DFT results

CdSiN2 (#122) by DFT-PBEsol (remark: without LO-TO splitting) -> highest zone-center phonon frequency 895 cm-1
scandium zirconium germanide (ScZrGe4) (#216) by DFT-HSE06 (remark: without LO-TO splitting) -> highest zone-center phonon frequency 226 cm-1
InGa3N3As (#156), on the lattice of InAl3N3As by DFT-r2SCAN (remark: without LO-TO splitting) -> highest zone-center phonon frequency 666 cm-1
lanthanum silver antimonide (LaAgSb2) (#129) by DFT-r2SCAN (remark: without LO-TO splitting) -> highest zone-center phonon frequency 149 cm-1; vs experiment: highest zone-centre phonon = 151 cm⁻¹ (single crystal, 295 K, Raman)